{"compound": "K2TaNbO6", "space_group": "P4mm", "system": "-1.5% uniaxial strain along [100]", "method": "DFT-PBE", "remark": "doubtful", "direction-averaged hole mass m_h (harmonic mean) [m_e]": 1.553}
{"compound": "HgZnSSe", "space_group": "R3m", "system": "-2.4% uniaxial strain along [0001]", "method": "DFT-PBE", "V/N [Å³ per atom]": 25}
{"compound": "ordered In0.75Ga0.25Se", "space_group": "P3m1", "method": "PET-OMAD-S+D3(BJ) (machine-learned potential)", "remark": "without LO-TO splitting", "ω_max(Γ) [cm⁻¹]": 261}
{"compound": "NaLaTi2O6", "space_group": "P4/mmm", "system": "on the lattice of NaLaZr2O6", "method": "LAK", "computed VBM–CBM gap [eV]": 2.1}
{"compound": "B2 AuZn", "space_group": "Pm-3m", "method": "DFT-r2SCAN", "V/N [Å³ per atom]": 16, "observed": "volume 15.58 Å³/atom (diffraction)"}
{"compound": "Ti5Cr2N7", "space_group": "C2/m", "system": "ordered, space group C2/m, 38% unlike pairs", "method": "DFT-PBEsol", "near-Fermi-level density of states (DOS, window half-width ≈ 0.4 eV) [states/eV per atom]": 0.437, "near-E_F spin polarization [%]": -9.14, "largest on-site spin moment [Bohr magnetons]": 1.741}
{"compound": "MoPt2-type VPt2", "method": "PET-OMat-S (machine-learned potential)", "V/N [Å³ per atom]": 15, "observed": "volume 14.39 Å³/atom (diffraction)"}
{"compound": "CuAl2SiO6", "space_group": "P-6m2", "system": "at a pressure of 3 GPa", "method": "revPBE", "near-Fermi-level density of states (DOS, window half-width ≈ 0.2 eV) [states/eV per atom]": 0.195}